| Crystal | Space group | System | Theory | Remark | Result | observed |
|---|---|---|---|---|---|---|
| Ru5GeSi2 | P2/m | -3% biaxial strain in the (100) plane | DFT (PBE) | doubtful: the average over energy may be far from the value at the Fermi level itself, and can even change the other way | density of states within about 0.4 eV of the Fermi level 0.729 states/eV per atom | - |
| orthorhombic ScCuSTe | Pmm2 | uniaxial [001] strain of -3%, laterally clamped | HSE06 hybrid DFT | doubtful: the gap is so narrow that the bands may be crossed or inverted | calculated smallest direct gap 0.438 eV | - |
| hexagonal ordered In0.5Ga0.5Te | P-6m2 | - | r2SCAN meta-GGA | doubtful: it includes the strain energy of another functional's geometry | formation energy -0.44 eV per atom | - |
| trigonal ordered Mg0.75Zn0.25O | P-3m1 | P-3m1 ordering, 25% unlike pairs | SevenNet-l3i5+D3(BJ) (machine-learned potential) | - | volume 11.2 Å³ per atom | - |
| MoO3 | - | two-dimensional crystal, +1% in-plane uniaxial strain perpendicular to the shortest lattice vector | DFT (PBE) | doubtful | longest distance from Mo to its first shell of neighbours 2.235 Å | - |
| trigonal Al3PAs2 | P3m1 | - | PET-OMAD-S (machine-learned potential) | - | shear modulus (Hill average) 37.54 GPa; Young's modulus (Hill average) 96.00 GPa; elastic constant C11 130.4 GPa; elastic constant C12 47.32 GPa; elastic constant C13 39.19 GPa; elastic constant C33 138.6 GPa | - |
| H2FeSeO5 | C2/c | - | DFT (PBE) | - | magnetic moment 0.44 μB per atom | - |
| rhombohedral BiAlO3 | - | under an applied pressure of 2.5 GPa | DFT (PBEsol) | doubtful | lattice constant c 13.15 Å | BiAlO3 (R3c) at ambient pressure: a = 5.375, c = 13.391 Å (powder) |
| orthorhombic ordered Sn0.5Si0.5O2 | Cmmm | uniaxial [100] strain of -0.8% | DFT (PBEsol) | - | lattice constant a 6.225 Å; lattice constant b 6.434 Å; lattice constant c 2.968 Å; density 5.888 g/cm³; mean distance to the nearest neighbour 1.834 Å; shortest distance from Si to its first shell of neighbours 1.748 Å | - |
| monoclinic ordered Si2.5Ge0.5N4 | Cc | - | DFT (PBEsol) | - | electron effective mass 0.51 electron masses | - |
| Ge | Cmcm | - | DFT (PBEsol) | - | volume 24.6 Å³ per atom | Ge (Fd-3m): volume = 22.63 Å³/atom (298 K, diffraction) |
| cubic LaLuAl2O6 | Fm-3m | - | SevenNet-l3i5 (machine-learned potential) | - | longitudinal speed of sound in a polycrystal 6.995 km/s; transverse speed of sound in a polycrystal 4.028 km/s; elastic Debye temperature 607.6 K | - |